Calculated properties

Task: estimate the GGA-PBEsol result for SrCa₈Mg₄ in I4/mmm.
Answer: formation energy per atom 0.0 eV/atom

Q: What does MACE-MPA-0+D3(BJ) (machine-learned potential) give for barium stannate in R3̄c?
A: The formation energy per atom is -2.5 eV/atom.

Task: estimate the rev-vdW-DF2 result for barium disilicide in Pnma.
Answer: formation energy per atom -0.3 eV/atom
In experiments on it, the formation enthalpy is -140 kJ/mol (powder, Knudsen effusion vapour pressures).

Task: estimate the DFT-LDA result for SnPt₃S₈ in P3̄m1 (remark: doubtful: it includes the strain energy of another functional's geometry).
Answer: formation energy per atom -0.5 eV/atom

Task: estimate the HSE result for KAlS₂ in C2/c.
Answer: formation energy per atom -1.4 eV/atom

Q: What does MACE-MPA-0 (machine-learned potential) give for lithium zinc germanate in Pmn2₁?
A: The formation energy per atom is -2.0 eV/atom.

Q: What does HSE give for La₃Cu in P4/mmm (remark: doubtful: it includes the strain energy of another functional's geometry)?
A: The formation energy per atom is 0.0 eV/atom.

Task: estimate the MACE-MPA-0 (machine-learned potential) result for Sc4TaP5 in Immm.
Answer: formation energy per atom -1.3 eV/atom